Simulation summary

Experiment gives GeO2 (P42/mnm) a volume of 9.26 Å³/atom (diffraction). With GGA-PBE, we obtain for GeO2 in I-43m, no. 217 a volume per atom of 21 Å3/atom.

Calculations on Au2BaCl4F2Pb in Cmm2, no. 35 with r²SCAN yield a D_calc of 6.27 g/cc, a ΔE vs. competing phases of 45 meV atom⁻¹ and a cohesive energy of the solid of 3.65 eV per atom.